Within OFR2, CaRh₃Ge₂ (calcium rhodium germanide) in P6/mmm (-1% axial strain in the [0001] direction) is found to have a volume per atom of 16.8 Å³ per atom. Within GGA-PBEsol, MnPtSi2 in P21 (spins ferromagnetic) is found to have a volume per atom of 13.0 Å³ per atom. Cs2InH5 in P4/mmm was studied in HSE, where its volume per atom equals 22.3 Å³ per atom. Mg₂PbHg₄S₇ (magnesium lead mercury sulfide) in R3m was studied in r²SCAN, where its volume per atom equals 26.2 Å³ per atom. CuBi₃O₆ (copper bismuth oxide) in P2/m was studied in GGA-PBEsol, where its volume per atom equals 14.3 Å³ per atom. MoPtGa intermetallic in Cmmm was studied in HSE (remark: doubtful: it relaxed to a cell whose proportions differ from the given one's by over 8%), where its volume per atom equals 15.1 Å³ per atom. C2Cl4N3P in Cmcm was studied in PET-MAD-S 1.6+D3(BJ) (machine-learned potential), where its volume per atom equals 19.3 Å³ per atom. C₁₀H₁₈Br₂N₄S₂Sn in P1̄ (external pressure of 6 GPa) was studied in PET-OMAD-S+D3(BJ) (machine-learned potential), where its volume per atom equals 8.4 Å³ per atom. Experiment gives C10H18Br2N4S2Sn (P-1) at ambient pressure a volume of 11.75 Å³/atom (293 K, diffraction). TlTaF₈ (thallium tantalum fluoride) in Amm2 was studied in PET-MAD-S 1.6 (machine-learned potential), where its volume per atom equals 13.5 Å³ per atom. Within EAM (force field), WAu₃ intermetallic in Pmmn (+0.75% axial strain in the [010] direction) is found to have a volume per atom of 17.5 Å³ per atom. HgZnSSe in R3m (under biaxial strain of -3% in the (0001) plane) was studied in LDA, where its volume per atom equals 22.3 Å³ per atom. AgAlPbTe₄ (silver aluminum lead telluride) in I4̄ was studied in MACE-MPA-0 (machine-learned potential), where its volume per atom equals 35.6 Å³ per atom.